Computed values

* LiFe2Ni3O8 in R3m: PBE+U unit-cell edge length a 5.897 Å, cell length c 14.41 Å
* diamond cubic Sn: GGA-PBEsol unit-cell edge length a 6.529 Å, theoretical density 5.667 g cm⁻³, avg. NN distance rNN 2.827 Å [experiment: a = 6.491 Å (diamond cubic, phase stable below 13.2 C), density = 5.76 g/cm³ (grey, 298 K)]
* Na6LiAgS4 in C2/m, +2% biaxial strain in the (010) plane: GGA-PBEsol unit-cell edge length a 14.32 Å, unit cell dimension b 6.671 Å, cell length c 6.509 Å, theoretical density 2.266 g cm⁻³, avg. NN distance rNN 2.564 Å, shortest Na–X distance (X in the first shell) 2.754 Å
* niobium zirconium oxide (Nb3ZrO8) in I-42m, (110)-plane biaxial strain: -1.5%: GGA-PBEsol unit-cell edge length a 4.969 Å, cell length c 9.965 Å, theoretical density 6.723 g cm⁻³, avg. NN distance rNN 2.141 Å, shortest Nb–X distance (X in the first shell) 2.135 Å, first-shell Nb bond distance (max.) 2.143 Å
* potassium lanthanum tin oxide (KLaSn2O6) in Fm-3m: GGA-PBE (remark: doubtful) unit-cell edge length a 8.199 Å
* lead aluminum niobium oxide (Pb2AlNbO6) in Pmm2, (001)-plane biaxial strain: -1.5%: DFT-LDA unit-cell edge length a 3.844 Å, unit cell dimension b 7.622 Å, cell length c 3.994 Å, theoretical density 8.945 g cm⁻³, avg. NN distance rNN 2.009 Å, shortest Al–X distance (X in the first shell) 1.869 Å
* Hf3Ti6Cr4Ni in P63/mmc: GGA-PBE unit-cell edge length a 8.322 Å, cell length c 7.566 Å
* ruthenium vanadium oxide (RuVO4) in Cmmm, (001)-plane biaxial strain: +1.5%: GGA-PBEsol unit-cell edge length a 6.618 Å, unit cell dimension b 6.720 Å, cell length c 2.711 Å, theoretical density 5.949 g cm⁻³, avg. NN distance rNN 1.916 Å, shortest V–X distance (X in the first shell) 1.898 Å
* hafnium molybdenum nitride (HfMo3N4) in P-3m1, (0001)-plane biaxial strain: -4.5%: r²SCAN unit-cell edge length a 2.771 Å, cell length c 11.74 Å, theoretical density 11.11 g cm⁻³, avg. NN distance rNN 2.155 Å, shortest Mo–X distance (X in the first shell) 2.138 Å, first-shell Mo bond distance (max.) 2.169 Å
* hcp Ru, at 2 GPa: GGA-PBEsol unit-cell edge length a 2.684 Å, cell length c 4.243 Å, theoretical density 12.68 g cm⁻³, avg. NN distance rNN 2.627 Å, shortest Ru–X distance (X in the first shell) 2.627 Å, first-shell Ru bond distance (max.) 2.684 Å [experiment: Ru (hcp, P63/mmc) at ambient pressure: a = 2.71 Å, density = 12.4 g/cm³ (293 K)]
* Ag2PdP2O7 in C2/c, (010)-plane biaxial strain: +1%: GGA-PBE unit-cell edge length a 16.66 Å, unit cell dimension b 5.591 Å, cell length c 8.710 Å, theoretical density 4.735 g cm⁻³, avg. NN distance rNN 1.715 Å, shortest O–X distance (X in the first shell) 1.514 Å [experiment: Ag2PdP2O7 (C2/c): a = 15.739, b = 5.718, c = 8.187 Å (single crystal, 293 K, single-crystal X-ray diffraction, on the paper's own axes)]
* Al5BN3P3 in Cm: GGA-PBEsol unit-cell edge length a 12.45 Å, unit cell dimension b 3.369 Å, cell length c 8.241 Å, theoretical density 2.810 g cm⁻³, avg. NN distance rNN 1.947 Å, β angle of the conventional unit cell 106.4 °
* potassium manganese fluoride (K3Mn2F7) in I4/mmm: PBE+U unit-cell edge length a 4.255 Å, cell length c 21.87 Å [experiment: a = 4.183 Å (Sr3Ti2O7 type, X-ray powder diffraction)]
* B1 PbSe, at 1 GPa: r²SCAN unit-cell edge length a 6.141 Å, theoretical density 8.209 g cm⁻³, avg. NN distance rNN 3.070 Å, shortest Se–X distance (X in the first shell) 3.070 Å, first-shell Se bond distance (max.) 3.070 Å, dilatation ΔV/V -1.825 % [experiment: PbSe (clausthalite, cubic, Fm-3m) at ambient pressure: density = 8.1 g/cm³ (single crystal); PbSe (rock-salt, Fm-3m) at ambient pressure: a = 6.12 Å (300 K)]
* potassium gold arsenide (K2AuAs) in Cmcm: GGA-PBEsol unit-cell edge length a 9.914 Å, unit cell dimension b 7.546 Å, cell length c 6.160 Å, theoretical density 5.046 g cm⁻³, avg. NN distance rNN 2.919 Å, shortest Au–X distance (X in the first shell) 2.494 Å
* ordered Na0.5Li0.5NbO3 in R3: GGA-PBEsol unit-cell edge length a 5.336 Å, cell length c 13.80 Å, theoretical density 4.565 g cm⁻³, avg. NN distance rNN 1.957 Å, shortest Nb–X distance (X in the first shell) 1.884 Å, first-shell Nb bond distance (max.) 2.109 Å